Calculated properties

W3Cu2 in I4/mmm, #139 / GGA-PBEsol (remark: without LO-TO splitting) / maximum zone-center phonon frequency (no LO-TO splitting) 215 cm^-1
AlB5N6 in P3m1, #156, +1.5% biaxial strain in the (0001) plane / HSE06+BSE / binding energy E_bind of the lowest momentum-direct exciton 0.751 eV / optical gap (lowest bright exciton) 5.798 eV / index of refraction n at a wavelength of 589 nm accounting for electron-hole attraction 2.150
ordered CdGe0.5Si0.5As2 in I-4, #82, at 1.5 GPa / PET-OMAD-S (machine-learned potential) / minimum optical phonon frequency ω_min at the Γ point (imaginary modes negative) 39.16 cm^-1
HfW2SiC4 in P3m1, #156 / HSE / D(E) averaged from about 0.2 eV below to about 0.2 eV above EF 0.166 states/eV per atom
Al2BP3 in P3m1, #156, at 6 GPa / GGA-PBEsol (remark: without LO-TO splitting) / maximum zone-center phonon frequency (no LO-TO splitting) 732 cm^-1
OsAsSb in Pmn2_1, #31 / PET-OMat-S+D3(BJ) (machine-learned potential) / shear modulus (VRH average) 99.02 GPa / Young's modulus E in the Hill approximation 246.7 GPa / Poisson's ratio νH in the Hill approximation 0.246 / aggregate compressional wave velocity VP 5.117 km/s / vt (polycrystal) 2.972 km/s / θD from the mean sound velocity 367.3 K
W2AlC in P63/mmc, on the lattice of Ti2AlC / r²SCAN / D(E) averaged from about 0.2 eV below to about 0.2 eV above EF 0.595 states/eV per atom
Hf3ZrN4 in Pmmm / r2SCAN-L / calculated bandgap energy 0.00 eV
MnOs2Al3 in Cmmm, #65 / GGA-PBEsol / bulk modulus B 199 GPa
NbRh in P4/mmm, #123, +1.2% shear strain between [100] and [001] / GGA-PBEsol / D(E) averaged from about 0.2 eV below to about 0.2 eV above EF 0.812 states/eV per atom / Fermi-surface average of vF 6.117 10⁵ m/s / E_strain 0.792 meV per atom / shear component of the stress tensor 1.374 GPa
monoclinic Ba2BiTaO6 / r²SCAN / mean atomic volume 15.8 Å3/atom
ordered PdIn0.5Al0.5 in Fm-3m, #225 / GGA-PBEsol / minimum optical phonon frequency ω_min at the Γ point (imaginary modes negative) 108.1 cm^-1 / electron mean free path λ (300 K) 10.03 nm
VIrMn in P6_3/mmc, #194 / r²SCAN / mass density 13.19 g/cm^3 / ⟨dNN⟩ 2.438 Å / lattice constant a 4.075 Å / lattice constant c 5.220 Å / mean distance between the manganese site and the 11 closest atoms 2.584 Å
PbHgSeTe in P3m1, on the lattice of CdHgSeTe / DFT-LDA / D(E) averaged from about 0.2 eV below to about 0.2 eV above EF 0.089 states/eV per atom
Li3CeBi2 in P-3m1, #164, -0.75% biaxial strain in the (10-10) plane / PET-OMat-S (machine-learned potential) / minimum optical phonon frequency ω_min at the Γ point (imaginary modes negative) 62.17 cm^-1
ordered MoS0.5SeTe0.5 in P3m1, #156, on the lattice of Sn2SSe2Te / r2SCAN+rVV10 / ⟨dNN⟩ 2.604 Å / mean distance between the molybdenum site and the 6 closest atoms 2.643 Å
Sr2PtAl2Ga in P-6m2, #187 / MACE-MPA-0 (machine-learned potential) / bulk modulus B 49 GPa
NaLiAgAs in F-43m / DFT-LDA (remark: without LO-TO splitting) / maximum zone-center phonon frequency (no LO-TO splitting) 297 cm^-1
Ca2CdIBr5 in Cm, #8, -1.2% uniaxial strain along [010] / r2SCAN+D3(BJ) / minimum optical phonon frequency ω_min at the Γ point (imaginary modes negative) 32.23 cm^-1
ε-Au3In, -0.75% biaxial strain in the (001) plane / MACE-MPA-0 (machine-learned potential) / mean atomic volume 18.9 Å3/atom; vs expt.: unstrained Au3In (Pmmn): volume 17.98 Å³/atom (diffraction)
BaCaAu4Si4 in Cmmm / GGA-PBEsol / mean atomic volume 19.6 Å3/atom
TiRhAg2 in I4/mmm, #139, at 4.5 GPa / DFT-LDA / mean atomic volume 14.5 Å3/atom
In8N5P3 in P3m1, #156 / r²SCAN / mean atomic volume 19.0 Å3/atom
AsP in P-3m1, #164 / HSE06+D3(BJ) (remark: doubtful: it relaxed to a cell whose proportions differ from the given one's by over 8%) / D(E) averaged from about 0.4 eV below to about 0.4 eV above EF 0.128 states/eV per atom